{"compound": "YAlF6", "space_group": "Fm-3m", "method": "r2SCAN+D3(BJ)", "average volume per atom [Å³/atom]": 15.6}
{"compound": "CaCd3", "space_group": "Pm-3m", "method": "MS1", "average volume per atom [Å³/atom]": 24.7}
{"compound": "Ba2PbS3", "space_group": "P-3m1", "method": "PBEsol", "min. optical phonon freq. at Γ (imag. as negative) [cm-1]": 37.98}
{"compound": "HgBe3S2Se2", "space_group": "Pmm2", "system": "+1.6% biaxial (001) strain at constant perpendicular cell length", "method": "evGW0@r2SCAN", "calculated minimum direct band gap [eV]": 2.779}
{"compound": "CuAgHgSnS4", "space_group": "I-4", "system": "(001) plane strained biaxially by +0.75%", "method": "B3PW91", "calculated band gap [eV]": 1.00}
{"compound": "aluminium monotelluride (AlTe)", "space_group": "R3m", "method": "rev-vdW-DF2", "remark": "without LO-TO splitting", "highest phonon wavenumber at q = 0 (without LO–TO splitting) [cm-1]": 426}
{"compound": "TiTa4NbC6", "space_group": "P3m1", "method": "PBEsol", "bulk modulus [GPa]": 325}
{"compound": "MgZnPb2Br8", "space_group": "C2/m", "method": "r2SCAN+D3(BJ)", "ΔEf [eV per atom]": -1.34}
{"compound": "Ti2Cd", "space_group": "Fmmm", "method": "WC", "average volume per atom [Å³/atom]": 17.7, "experiment": "Ti2Cd (I4/mmm): volume 18.36 Å³/atom (diffraction)"}
{"compound": "Pt5InAl4", "space_group": "P4/mmm", "system": "with the lattice vectors of Rh5InAl4", "method": "LDA", "density of states N(E) averaged over approximately EF ± 0.2 eV [states/eV per atom]": 0.303}
{"compound": "HfZrTiS6", "space_group": "P312", "method": "LDA", "remark": "doubtful: the gap is so narrow that the bands may be crossed or inverted", "calculated minimum direct band gap [eV]": 0.809}
{"compound": "platinous sulfide (PtS)", "space_group": "P4_2/m", "method": "PBEsol", "average volume per atom [Å³/atom]": 16.8, "experiment": "PtS (P42/mmc): volume 18.36 Å³/atom (diffraction)"}
{"compound": "V2WGe2Si4", "space_group": "C222", "method": "BEEF-vdW", "density of states N(E) averaged over approximately EF ± 0.2 eV [states/eV per atom]": 0.452}
{"compound": "BeNaAgSiSe4", "space_group": "I-4", "method": "r2SCAN", "average volume per atom [Å³/atom]": 22.9}
{"compound": "Ba2IrPtO6", "space_group": "Fm-3m", "method": "TM", "remark": "not the ground state", "magnetic moment per atom [Bohr magnetons per atom]": 0.29}
{"compound": "TiTa2VC3", "space_group": "R3m", "method": "SevenNet-0 (machine-learned potential)", "remark": "without LO-TO splitting", "highest phonon wavenumber at q = 0 (without LO–TO splitting) [cm-1]": 636}
{"compound": "Ca2MgNSb", "space_group": "P4/mmm", "method": "MS2", "average volume per atom [Å³/atom]": 20.7}
{"compound": "CaRhN", "space_group": "P42/mmc", "method": "HSE06", "average volume per atom [Å³/atom]": 16.3}
{"compound": "RbK2ReO4", "space_group": "I-4", "system": "(001) plane strained biaxially by +1.6%", "method": "PBEsol", "min. optical phonon freq. at Γ (imag. as negative) [cm-1]": 80.30}
{"compound": "Cd3Hg3S4Se2", "space_group": "P3m1", "method": "MACE-MPA-0 (machine-learned potential)", "average volume per atom [Å³/atom]": 28.0}
{"compound": "WSi5C6", "space_group": "C222", "method": "BLYP", "density of states N(E) averaged over approximately EF ± 0.4 eV [states/eV per atom]": 0.393}
{"compound": "HfSSe", "space_group": "P3m1", "system": "(0001) plane strained biaxially by -1.5%", "method": "HSE06+D3(BJ)", "calculated minimum direct band gap [eV]": 2.375}
{"compound": "ScRhPt2", "space_group": "P4/mmm", "system": "-2% axial strain in the [100] direction", "method": "PBEsol", "min. optical phonon freq. at Γ (imag. as negative) [cm-1]": 121.7}
{"compound": "TaRu5Al4", "space_group": "P4/mmm", "method": "vdW-DF3-opt2", "density of states N(E) averaged over approximately EF ± 0.2 eV [states/eV per atom]": 0.597}